Simulation summary

When monoclinic In₂Ga₂AsP₂Sb in P2 (-1% (100) biaxial strain) is calculated with MS-PBEl, the computed smallest direct gap is 0.218 eV. When rhombohedral RbLi₂YCl₆ in R3̄ (+3.6% shear deformation between [0001] and [11̄00]) is calculated with HSE06, the computed smallest direct gap is 6.845 eV, the energy relative to the unstrained cell is 0.577 meV/atom and the shear stress is 0.173 GPa. When tetragonal SrAl₂Te₄ in P4/nbm (-3% (110) biaxial strain) is calculated with HSE06, the computed smallest direct gap is 1.931 eV. When rhombohedral Pb₂AlTaO₆ in R3̄ is calculated with LDA, the computed smallest direct gap is 2.618 eV. When trigonal KLiCdS₂ in P3m1 is calculated with HSEsol, the computed smallest direct gap is 2.567 eV. When tetragonal CdZn₃Se₄ in P4̄m2 (+1.5% (110) biaxial strain) is calculated with DD-r2SCANH, the computed smallest direct gap is 2.237 eV. In the lab, CdZn3Se4 (alloy, F-43m) shows a band gap of 2.46 eV (film, 15 K, photoluminescence). We ran DSH on orthorhombic MgCd₂Te₃ in Cmc2₁ (ε_[001] = -0.75%, uniaxial) and found that its computed smallest direct gap is 2.618 eV. We ran PBEsol on LaLuNb2O8 in Cm (-2% biaxial strain in the (001) plane) and found that its computed smallest direct gap is 3.165 eV. We ran MVS on tetragonal Mg₂Cd₂ZnS₅ in I4̄m2 and found that its computed smallest direct gap is 3.006 eV. When rhombohedral In₄GaPAs₄ in R3m is calculated with r2SCAN, the computed smallest direct gap is 0.172 eV. We ran LDA on tetragonal MgCd₂S₂Se in I4̄m2 and found that its computed smallest direct gap is 1.265 eV. When orthorhombic HfSnGe₂O₈ in Cmmm is calculated with HSE06, the computed smallest direct gap is 3.701 eV. When trigonal Cs₂La₂SSe₃ in P3m1 (+0.75% (0001) biaxial strain) is calculated with BLYP, the computed smallest direct gap is 2.638 eV. We ran LDA (VWN) on BiTeF in P3m1 (+0.8% uniaxial strain along [11-20]) and found that its computed smallest direct gap is 1.162 eV. We ran evGW0@r2SCAN on rhombohedral ZnGeS₃ in R3̄ and found that its computed smallest direct gap is 2.405 eV. We ran r2SCAN on Al7P5As2 in R3m and found that its computed smallest direct gap is 2.585 eV. We ran DD-r2SCANH on K2CaZnSTe2 in Cm and found that its computed smallest direct gap is 3.759 eV. We ran HLE17 on tetragonal CuInSnTe₄ in I4̄ and found that its computed smallest direct gap is 0.781 eV. When alpha-PbO2-type GeO₂ (+3% shear deformation between [010] and [100]) is calculated with PBEsol+D3(BJ), the computed smallest direct gap is 2.019 eV. When unstrained GeO2 (rutile, P42/mnm) is measured, the band gap is 4.6 eV. We ran HSE06 on MgCN2 in R-3m (-2.4% uniaxial strain along [11-20]) and found that its computed smallest direct gap is 5.926 eV, its energy relative to the unstrained cell is 2.835 meV/atom and its uniaxial stress, positive in tension is -3.397 GPa. When HgPb3Se3Te in R3m is calculated with DD-RSH-CAM, the computed smallest direct gap is 1.499 eV. We ran HSE06 on monoclinic Ag₂Al₂Se₃Te in C2 and found that its computed smallest direct gap is 2.171 eV. We ran TASK on cubic Ba₂TlTaO₆ in Fm3̄m and found that its computed smallest direct gap is 3.388 eV. We ran HSE06 on chalcopyrite CdSnAs₂ and found that its computed smallest direct gap is 0.262 eV. As measured, CdSnAs2 (I-42d) has a band gap of 0.26 eV.